PBE0 gives GeSi2O6 in C2 (+1.6% uniaxial strain along [001], other dimensions held) a computed energy gap of 7.22 eV.

DFT (PBE) predicts that Co₃Ni₅Ge₂Si₂ in P3m1, No. 156 has a DOS within ~0.4 eV of E_F of 0.685 states/eV per atom.

GFN1-xTB (tight binding) predicts that bct Sn in I4/mmm (remark: doubtful: it relaxed to a cell whose proportions differ from the given one's by over 8%) has an energy referenced to the white-tin (A5) structure of -498.3 meV/atom.

PBE+U gives NaMnVO5 in Pmn21 a largest local magnetic moment (spin contribution) of 2.910 μ_B.

Experimentally, LiIn (Fd-3m) has a volume of 19.53 Å³/atom (diffraction). DFT (PBEsol) predicts that NaTl-type LiIn has a volume per atom of 19.5 Å^3/atom.

DFT-LDA predicts that ordered Sn₀.₅Ge₀.₅ in R-3m, No. 166 ((0001)-plane biaxial strain: +3%) has a strain-induced change in total energy of 17.50 meV/atom and a direction-averaged in-plane stress σ_ip (positive for tension) of 3.237 GPa.

DFT (r2SCAN) predicts that AuSbTe₂ in R3m, No. 160 has a DOS within ~0.2 eV of E_F of 0.556 states/eV per atom and an average v_F of 8.461 10⁵ m/s.

SevenNet-l3i5 (machine-learned potential) gives ordered GaP₀.₂As₀.₈ in R3m, No. 160 ((0001)-plane biaxial strain: +1%) a strain-induced change in total energy of 1.852 meV/atom and a direction-averaged in-plane stress σ_ip (positive for tension) of 1.271 GPa.